Calculated properties

CMn₄P in I422
functional: SevenNet-l3i5 (machine-learned potential)
formation energy: -0.11 eV per atom

CrFeTa₂ in Fm-3m, under biaxial strain of +2% in the (001) plane
functional: HSE06
calculated band gap: 0.00 eV

O₈Pb₆Si in F-43m
functional: HSE06
calculated band gap: 3.13 eV

SiTiV in P4/nmm, -2% axial strain in the [100] direction
functional: N12
density of states within about 0.2 eV of the Fermi level: 0.547 states/eV per atom
energy relative to the unstrained cell: 0.093 meV/atom
uniaxial stress, positive in tension: -0.049 GPa

ordered AlSb₀.₆As₀.₄ in Cm
functional: HSE06
lattice constant a: 13.98 Å
lattice constant b: 4.225 Å
lattice constant c: 10.35 Å
density: 4.054 g/cm³
mean distance to the nearest neighbour: 2.547 Å
β of the conventional cell: 119.5 °

F₆NaRhTl₂ in Fm-3m
functional: PET-OMAD-S (machine-learned potential)
longitudinal speed of sound in a polycrystal: 3.172 km/s
transverse speed of sound in a polycrystal: 1.599 km/s
elastic Debye temperature: 215.2 K

zircon-type LaO₄V, P = 1.5 GPa
functional: r²SCAN
lattice constant a: 7.427 Å
lattice constant c: 6.530 Å
density: 4.681 g/cm³
mean distance to the nearest neighbour: 1.833 Å
shortest distance from V to another atom: 1.708 Å
expt.: LaO4V (I41/amd) at ambient pressure: a = 7.458, c = 6.542 Å (X-ray diffraction)

TaCo2Ga in Fm-3m, -2.4% biaxial strain in the (001) plane
functional: PET-OMat-S (machine-learned potential)
energy relative to the unstrained cell: 6.576 meV/atom
mean in-plane stress, positive in tension: -1.771 GPa

Sn3STe3Se2 in P1
functional: HISS
density of states within about 0.2 eV of the Fermi level: 0.321 states/eV per atom

MgIn2HfO6 in R3, -1.5% uniaxial strain along [11-20]
functional: PBEsol
volume: 12.0 Å³ per atom

AlBTa₂ in P6₃/mmc
functional: SCAN
volume: 14.8 Å³ per atom

MgTa3B8 in P6/mmm
functional: PBEsol
bulk modulus: 248 GPa

Ba6PtAg in Amm2, on the lattice of Ca6PtAg
functional: PET-OMat-S (machine-learned potential)
remark: without LO-TO splitting
highest zone-center phonon frequency: 128 cm⁻¹

ScMo5 in C2/m, +1.5% biaxial strain in the (001) plane, other dimensions held
functional: PBEsol
lowest optical phonon at the zone centre (negative if imaginary): 137.4 cm⁻¹

Hf₂O₉PbSr₃ in P-3m1
functional: PBEsol0
remark: without LO-TO splitting
highest zone-center phonon frequency: 873 cm⁻¹

F₄K₃Tl in Pm-3m
functional: PET-MAD-S 1.6 (machine-learned potential)
shear modulus (Hill average): 17.12 GPa
Young's modulus (Hill average): 44.17 GPa
highest zone-centre vibration of the computed cell: 187.8 cm⁻¹
Poisson's ratio (Hill average): 0.290
longitudinal speed of sound in a polycrystal: 3.713 km/s
transverse speed of sound in a polycrystal: 2.020 km/s

S₂Sn in Pa-3
functional: r2SCAN+rVV10
formation energy: -0.27 eV per atom
expt.: S2Sn (P-3m1): formation enthalpy = -36.7 kcal/mol (298 K)

CuS₃SnY in Ama2
functional: PBEsol
hole mass (harmonic mean over directions): 0.668 m_e

AgCdH₆Rh in F-43m
functional: r²SCAN
hole mass (harmonic mean over directions): 0.825 m_e

BeO in P4₂/mnm, -1% axial strain in the [001] direction
functional: PBEsol
volume: 7.1 Å³ per atom
expt.: unstrained BeO (P42/mnm): volume = 6.97 Å³/atom (diffraction)

BiFO₂Pb in P2₁/m, -1.5% axial strain in the [001] direction
functional: HSE06+BSE
refractive index at 589 nm with excitons: 2.427

InP₂Ti₄Zn in P-6m2
functional: MACE-MPA-0 (machine-learned potential)
shear modulus (Hill average): 46.57 GPa
Young's modulus (Hill average): 121.3 GPa
elastic constant C11: 147.7 GPa
elastic constant C12: 77.83 GPa
elastic constant C13: 82.96 GPa
elastic constant C33: 139.7 GPa

Ag₂Ba₂Sc₂SeTe₅ in Amm2
functional: DD-PBE0
calculated band gap: 1.02 eV

Nb2MoZn in P4/mmm
functional: HSE06
density of states within about 0.2 eV of the Fermi level: 0.329 states/eV per atom